Simulation summary

PBE gives SnGa4Ba4Se12 (space group P-42_1c, #114) a length of lattice vector a of 13.925 Å and a c lattice constant of 6.549 Å. Measurements on it find a = 13.607, c = 6.51 Å (tetragonal). B3LYP predicts that SrN6 (space group Fddd, #70) has a volume of 16 A^3/atom. optB86b-vdW gives Cs2W3O12Te (space group P6_3, #173) a volume of 16 A^3/atom. In the lab, it shows a volume of 16.03 Å³/atom (296 K, diffraction). RPBE gives Ag5SbS4 (space group Cmc21) (remark: it relaxed far from the starting structure) a length of lattice vector a of 7.632 Å, a b of 13.173 Å and a c lattice constant of 10.139 Å. As measured, it has a = 7.833, b = 12.458, c = 8.527 Å (single crystal, 293 K, single-crystal X-ray diffraction, on the paper's own axes). HSE06 predicts that anti-CdCl2-type Y2C has a calculated energy band gap of 0.0 eV. As measured, Y2C (R-3m) has a band gap of 0 eV (metallic, no gap). revPBE gives ZnNd2BaO5 (space group I4/mcm, #140) (remark: of the electrons alone, at long wavelengths) a refractive index of 2.18 and an optical anisotropy Δn of 0.0179. MS2 predicts that SnTi2C MAX phase has an elastic stiffness coefficient c33 of 281 GPa, an elastic stiffness coefficient c44 of 103 GPa and an elastic stiffness coefficient c66 of 97.2 GPa. BEEF-vdW gives scheelite GdLiF4 a spin moment of gadolinium of 6.86 Bohr magnetons. revPBE+D3 predicts that Cr (space group Im-3m) has an isotropic shear modulus of 145 GPa, an E (polycrystalline average) of 357 GPa, a Poisson coefficient ν in the isotropic approximation of 0.230, an elastic stiffness coefficient c11 of 496 GPa, an elastic stiffness coefficient c12 of 82.1 GPa and an elastic stiffness coefficient c13 of 82.1 GPa. When it is measured, the shear modulus is 115.4 GPa, the Young's modulus is 290 GPa (wire), the Poisson's ratio is 0.21 (293 K), the C11 is 350 GPa (bcc) and the C12 is 66 GPa (single crystal). r2SCAN gives NiYSb (space group F-43m, #216) a ΔH_f of -1.0 eV/atom. SCAN gives Hg3Tl2Se4 (space group C2/c, #15) a calculated energy band gap of 1.5 eV. In the lab, it shows an optical gap of 1.57 eV (at an unstated temperature). optB88-vdW, Reuss's bound, as under hydrostatic pressure gives 2H-GaS a bulk modulus of 29 GPa. Experiment gives it a bulk modulus of 37 GPa.